MnZn4Te5 (Cm) by PBE => maximum site-projected spin moment 4.268 μ_B
(11-20) Cd2SSe surface (P3m1), film 8.6 angstroms in thickness by revPBE+D3(BJ) => calculated Eg (direct) 1.792 eV
LaAlO3 (I4/mcm), (100) surface, 8.1 Å film by HSE06@PBE => calculated Eg (direct) 5.625 eV; vs expt.: bulk LaAlO3 (R-3c): band gap = 5.6 eV (single crystal, optical measurement)
(010) ZrTiSi4 surface (Amm2), film 5.4 angstroms in thickness by LDA => E_vac − EF 4.60 eV